According to HSE06, Ag2PdSe [Cmcm] has a calculated band gap of 0.0 eV. According to r2SCAN, GaAuZr [P63/mmc] has an elastic constant C33 of 141.5 GPa, an elastic constant C44 of 53.27 GPa, a Poisson's ratio (Hill average) of 0.312, a longitudinal speed of sound in a polycrystal of 4.421 km/s, a transverse speed of sound in a polycrystal of 2.308 km/s and an elastic Debye temperature of 292.5 K. According to RPA@r²SCAN, HfSiC2 [Pmc21] has a formation energy of -0.2 eV/atom. At the r2SCAN level, ordered IrSi0.5Ge0.5P [Pm] ((2,2) superlattice) shows a density of 9.727 g/cm³, a mean distance to the nearest neighbour of 2.342 Å, a lattice constant a of 5.337 Å, a lattice constant b of 2.886 Å, a lattice constant c of 12.12 Å and a β of the conventional cell of 90.03 °. According to B3PW91, Ag2SiTeSe2 [Cmc21] has a calculated band gap of 1.9 eV. At the WC level, ordered GeAs0.5P0.5 [Amm2] ((1,1) superlattice) shows a density of states within about 0.4 eV of the Fermi level of 0.264 states/eV per atom. At the r2SCAN level, Al2In2PNSb2 [P-4m2] ((2,2) superlattice) shows a density of 4.971 g/cm³, a mean distance to the nearest neighbour of 2.414 Å, a lattice constant a of 4.071 Å, a lattice constant c of 23.07 Å, a mean distance from P to its 4 nearest neighbours of 2.479 Å and a mean distance from N to its 4 nearest neighbours of 2.220 Å. According to SevenNet-0+D3(BJ) (machine-learned potential), GaBaSb [P3m1] (remark: doubtful: it relaxed to a cell whose proportions differ from the given one's by over 8%) has a bulk modulus of 34 GPa. According to optPBE-vdW, ordered GaTe0.5S0.5 [P63mc] (remark: doubtful: it includes the strain energy of another functional's geometry) has a formation energy of -0.5 eV/atom. At the mBEEF level, Sr2MgZnP2F2 [P-4m2] (1 + 1 superlattice) shows a hole mass (harmonic mean over directions) of 0.587 m_e and a median energy of the optical transitions of 5.163 eV. According to SevenNet-0 (machine-learned potential), Zn4FeHf [F-43m] has a longitudinal speed of sound in a polycrystal of 4.140 km/s, a transverse speed of sound in a polycrystal of 1.748 km/s and an elastic Debye temperature of 237.0 K. At the HSE06 level, LiCuAl2Se2S2 [C2] (1 + 1 superlattice) shows a mean distance from Se to its 4 nearest neighbours of 2.433 Å and a mean distance from S to its 4 nearest neighbours of 2.329 Å. At the r2SCAN level, ordered Si0.5Ge0.5O2 [P2221] ((4,4) superlattice) shows a hole mass (harmonic mean over directions) of 5.130 m_e. At the rVV10 level, Ni2Co2ZrMg [P-4m2] ((2,2) superlattice) shows a magnetic moment of 0.3 μB/atom. According to HISS, 2H-ZnS has an electron effective mass of 0.21 m_e. As measured, ZnS (P63mc) has an electron mass of 0.28 m_e (experimental value quoted from Madelung's 1992 compilation). At the EAM (force field) level, FeCo2Ni2Pt [Amm2] (1 + 1 superlattice) shows a shear modulus (Hill average) of 57.86 GPa, a Young's modulus (Hill average) of 156.9 GPa, a highest zone-centre vibration of the computed cell of 298.2 cm⁻¹, a Poisson's ratio (Hill average) of 0.356, a longitudinal speed of sound in a polycrystal of 4.692 km/s and a transverse speed of sound in a polycrystal of 2.219 km/s. At the MS-B86bl level, PtNi4 [I4/m] shows a formation energy of -0.1 eV/atom. According to Stillinger-Weber (force field), Zn5CdSe3S3 [R3] ((1,1) superlattice) has an elastic constant C44 of 34.72 GPa, a highest zone-centre vibration of the computed cell of 439.1 cm⁻¹, a Poisson's ratio (Hill average) of 0.306, a longitudinal speed of sound in a polycrystal of 5.264 km/s, a transverse speed of sound in a polycrystal of 2.781 km/s and an elastic Debye temperature of 329.6 K. At the r2SCAN level, Mo2B3 [Cmcm] (remark: doubtful: it includes the strain energy of another functional's geometry) shows a formation energy of -0.4 eV/atom. According to PBEsol, TaZrC2 [R-3m] ((2,2) superlattice) has an elastic Debye temperature of 644.2 K. According to PBEsol+DMFT, FeCoPt6 [R-3m] (2 + 2 superlattice) has a largest lasting moment of a d shell in the paramagnet of 2.896 μB and a largest instantaneous moment of a d shell of 3.047 μB. According to Stillinger-Weber (force field), ordered Zn0.5Cd0.5S0.5Se0.25Te0.25 [C2] ((1,1) superlattice) has a volume of 25 Å³/atom. According to r²SCAN+rVV10, a two-dimensional crystal of NbS2H (bilayer, one layer rotated by 180°, S directly above Nb) has an ionization potential of 6.5 eV. According to PBEsol, MnOF2 [P4/mmm] has a volume of 13 Å³/atom.